Calculated properties

compound & space group & case & theory & remark & computed bandgap energy [eV] & observed \\
\hline
AgZn₃ & P6̄m2 & (112̄0)-oriented surface, 7.2 Å film & GGA-PBE & - & 0.00 & bulk Ag0.25Zn0.75 (alloy, P63/mmc): band gap = 0 eV (a metal, no gap) \\
β-N₄Sn₃ & - & (0001)-oriented surface, 8.6 Å film & GGA-PBE & doubtful: the gap is so narrow that the bands may be crossed or inverted & 0.04 & bulk N4Sn3 (γ, spinel, Fd-3m): band gap = 1.55 eV \\
NbMo2WSe8 & Pmm2 & - & RPBE & - & 0.00 & - \\
Ga2PAs & P3m1 & - & rSCAN & - & 1.14 & Ga2PAs (alloy, F-43m): band gap = 2.0 eV (300 K) \\
ordered Si₁.₅Ge₀.₅C & C2 & (100)-oriented surface, 14.9 Å film & HSE06@PBE & - & 0.75 & - \\
Ca₂H₆Os & Fm3̄m & - & PW91 & - & 2.66 & - \\
Hf₂S₃Se₃Ti & Cm & two-dimensional crystal, 2 layers & HSE & - & 0.98 & - \\
KNbS3 & R3m & - & AM05 & - & 0.17 & - \\
ordered Ga₀.₅Al₁.₅BN₃ & P31m & - & PBE0@PBE & - & 5.97 & - \\
CdInNb₆ & Pm3̄ & - & vdW-DF-C09 & - & 0.00 & - \\
NbO₄Y & P2/c & - & GGA-PBEsol & - & 3.38 & NbO4Y (C2/c): optical gap = 4.4 eV (luminescence excitation spectrum) \\
O3-NaO₂Ti & R3̄m & (112̄0)-oriented surface, 6.0 Å film & GGA-PBE & - & 0.00 & - \\
GeSi₂Sn₃ & Imm2 & - & PBE+D3(BJ) & - & 0.00 & - \\
4H-Se₂Sn & P6₃mc & - & PBE+D3(BJ) & - & 0.17 & Se2Sn (1T layered hexagonal (trigonal), P-3m1): band gap = 1.0 eV (optical absorption) \\
orthorhombic BaF₂ & - & (001)-oriented surface, 4.0 Å film & GGA-PBE & - & 6.29 & bulk BaF2 (Fm-3m): band gap = 10.5 eV \\
InS & P63/mmc & sheet, 4 layers & LDA & - & 0.90 & bulk InS (orthorhombic, Pnnm): band gap = 1.9 eV \\
AlN & - & (101̄0)-oriented surface, 10.8 Å film & r²SCAN+rVV10 & - & 3.12 & bulk AlN (2H, P63mc): band gap = 6.2 eV (300 K) \\
Al₃Ni₂Ru & P3̄m1 & - & r²SCAN & - & 0.00 & - \\
beta-InSe & - & two-dimensional crystal, 2 layers & PBE+D4 & - & 1.05 & InSe (P63/mmc): band gap = 1.34 eV (as the energy of the lowest free exciton, at 17 K, by optical absorption, on a single crystal) \\
PtS₂ & P3̄m1 & two-dimensional crystal, 1 layer & rVV10 & - & 1.80 & PtS2 (P-3m1): optical gap = 1.6 eV (nanostructure, 1 layer) \\
S₂SeZn₃ & P3m1 & - & HSE & - & 2.81 & - \\
3R-MoSe₂ & - & two-dimensional crystal, 2 layers & HSE06@PBE & - & 1.60 & MoSe2 (3-layer polytype, R3m): optical gap = 1.4 eV (nanostructure, 2 layers, 4 K, photoluminescence) \\
wurtzite InN & P63mc & (11-20) surface, 3.5 Å film & HSE & - & 1.97 & bulk InN (P63mc): band gap = 0.67 eV \\
HfS₄V & P2/m & - & GGA-PBEsol & - & 0.00 & - \\
TiSnS4 & Imma & (110) surface, 10.2 Å film & HSE & - & 1.65 & - \\
B₃GaIn₂N₆ & P6̄ & - & LDA & - & 1.80 & - \\
Al₂GaP₃ & I4̄m2 & (100)-oriented surface, 7.7 Å film & HSE06@PBE & - & 2.08 & - \\
rock-salt LaS & Fm-3m & (001) surface, 5.8 Å film & PBEsol+D3(BJ) & - & 0.00 & bulk LaS (Fm-3m): band gap = 0 eV (a metal, no gap) \\
tetradymite-type Bi₂Se₂Te & - & two-dimensional crystal, 3 layers & PBE0@PBE & - & 1.60 & bulk Bi2Se2Te (alloy, R-3m): band gap = 0.25 eV (ARPES at 10-80 K) \\
β-Ga₂O₃ & C2/m & (100)-oriented surface, 18.2 Å film & PBE0@PBE & - & 4.41 & bulk Ga2O3 (β, C2/m): optical gap = 4.7 eV (single crystal, (100) face, UV transmission) \\
PdNiGe & Amm2 & - & GGA-PBE & - & 0.00 & - \\
K2MgNiF6 & P4/mmm & - & r²SCAN0 & - & 7.89 & - \\